{"formula": "ordered RuSi0.75Ge0.25", "sg": "R3, no. 146", "case": "uniaxial [1-100] strain of -2.4%", "xc": "r2SCANh", "remark": "doubtful", "calculated minimum direct band gap [eV]": 0.703}
{"formula": "O6RuScSr2", "sg": "P4/mmm, no. 123", "xc": "DFT-r2SCAN", "cell parameter a [Å]": 3.994, "c-axis lattice parameter [Å]": 8.020, "density [g/cm^3]": 5.415, "⟨dNN⟩ [Å]": 2.115}
{"formula": "B-Ta2O5", "sg": "C2/c", "case": "+2% biaxial strain in the (100) plane", "xc": "GW (G0W0@HSE06)", "calculated minimum direct band gap [eV]": 5.228, "lab value": "unstrained Ta2O5 (Amm2): band gap 4.0 eV (powder, diffuse reflectance)"}
{"formula": "BaF6Os", "sg": "R-3, no. 148", "xc": "DFT-PBEsol", "remark": "without LO-TO splitting", "maximum zone-center phonon frequency (no LO-TO splitting) [cm-1]": 615}
{"formula": "Cu2ZnSiSe2Te2", "sg": "C2", "xc": "PBE0", "calculated minimum direct band gap [eV]": 2.025}
{"formula": "Ti3NbRu3Co", "sg": "P4mm", "xc": "DFT-PBEsol", "near-Fermi-level density of states (DOS, window half-width ≈ 0.2 eV) [states/eV per atom]": 0.563, "degree of spin polarisation around EF [%]": 15.53, "largest on-site spin moment [μB]": 1.157, "MAE per atom (> 0 for easy axis) [meV atom⁻¹]": 0.003, "magnetocrystalline anisotropy energy density (positive for an easy axis) [MJ/m³]": 0.031, "atomic orbital magnetic moment (most magnetic element) [μB]": 0.056}
{"formula": "AgCu7", "sg": "Fm-3m, no. 225", "xc": "GFN1-xTB (tight binding)", "remark": "without LO-TO splitting", "maximum zone-center phonon frequency (no LO-TO splitting) [cm-1]": 185}
{"formula": "Al2C2Ta", "sg": "Immm, no. 71", "case": "P = 1.5 GPa", "xc": "DFT-r2SCAN", "near-Fermi-level density of states (DOS, window half-width ≈ 0.2 eV) [states/eV per atom]": 0.345}